Calculated properties

Formula, Symmetry, Case, experiment, Theory, Remark, Result
cubic perovskite CsCaF₃, Pm3̄m, -, -, DFT (LDA), without LO-TO splitting, highest optical phonon frequency at Γ 408 cm^-1
Ni2Cu2N, P4/mmm, +0.8% uniaxial strain along [110], -, r²SCAN+rVV10, -, largest single-site spin moment (m_max) 0.533 μ_B
Au₄NCl, I4̄m2, -, -, DFT-PBEsol, -, mean atomic volume 18 Å3/atom
Cs2Pt, P63/mmc, -, "a = 5.676, c = 9.471 Å (single crystal, 293 K, single-crystal X-ray diffraction)", DFT-PBE, -, lattice parameter along the a axis 5.846 angstrom; length of lattice vector c 8.238 angstrom; calculated density 6.278 g cm⁻³; mean distance to the closest neighbouring atom 3.568 angstrom